1. ZrTaSi [I4/mmm]: TM volume 17.9 Å³/atom
2. In2ZnS2Se2 [P1, No. 1], at p = 8 GPa: DFT (PBEsol) volume 21.4 Å³/atom
3. GaZn2PtSr [Imm2, No. 44]: PET-MAD-S 1.6 (machine-learned potential) volume 20.2 Å³/atom
4. Fe5W3 [P4/mmm, No. 123], at p = 3 GPa: DFT (r2SCAN) volume 12.9 Å³/atom
5. WGe2 [P6222, No. 180]: CHGNet 0.3.0 (machine-learned potential) volume 15.5 Å³/atom
6. Ga2InPAs2 [I-4m2, No. 119]: DFT (r2SCAN) volume 23.7 Å³/atom
7. Lu2BiAsO8 [C2], -1.2% biaxial strain in the (001) plane: PET-OMat-S (machine-learned potential) volume 12.2 Å³/atom
8. Au2BaO4 [I41/a, No. 88], +1.2% uniaxial deformation along [001]: PET-OMAD-S+D3(BJ) (machine-learned potential) volume 14.7 Å³/atom; vs experiment: unstrained Au2BaO4 (I41/a): volume 15.14 Å³/atom (diffraction)
9. ZnSrC2O6 [R-3, No. 148], +1.5% isotropic strain within the (10-10) plane: WC volume 11.7 Å³/atom
10. BaS3 [Aea2, No. 41], -2.4% uniaxial deformation along [010]: DFT (LDA) volume 25.9 Å³/atom; vs experiment: unstrained BaS3 (P21212): volume 24.16 Å³/atom (diffraction)
11. Mg4ZnO5 [Immm], -1% biaxial strain in the (010) plane: DFT (PBEsol) volume 9.3 Å³/atom
12. Hf3S5Se [R3, No. 146]: HSE06+D3(BJ) volume 21.7 Å³/atom
13. ordered K2S0.5Se0.5 [R-3m, No. 166]: DFT (PBEsol) volume 34.4 Å³/atom
14. TaAs2 [P-1, No. 2]: HISS volume 17.6 Å³/atom
15. Fe3Mn [Pm-3n, No. 223]: hybrid DFT (HSE06) volume 13.7 Å³/atom
16. Pd2ZrMg [Fm-3m, No. 225]: BEEF-vdW volume 17.9 Å³/atom
17. ordered Zr0.5Ti0.5 [P-3m1, No. 164], 2/2 SL: DFT (PBEsol) volume 19.6 Å³/atom
18. Zn2AgAu2Ca [P-3m1, No. 164]: PBEsol+D3 volume 17.7 Å³/atom
19. Cu2SrSiS4 [I-42m, No. 121], +1.2% isotropic strain within the (001) plane: HISS volume 19.9 Å³/atom
20. CuLaBaO4 [I4mm, No. 107], +3% isotropic strain within the (001) plane: DFT (r2SCAN) volume 14.4 Å³/atom
21. RbCO3 [R-3c]: DFT (LDA) (remark: doubtful: it relaxed to a cell whose proportions differ from the given one's by over 8%) volume 17.7 Å³/atom; vs experiment: RbCO3 (P21/c): volume 15.37 Å³/atom (diffraction)
22. ordered Al1.5Ga0.5O3 [Pc, No. 7]: hybrid DFT (HSE06) volume 8.5 Å³/atom
23. CuAgB2S2Se2 [C2], -0.8% biaxial strain in the (010) plane: DFT (LDA) volume 15.7 Å³/atom
24. InCdTlI2Br4 [C2, No. 5]: hybrid DFT (HSE06) volume 38.3 Å³/atom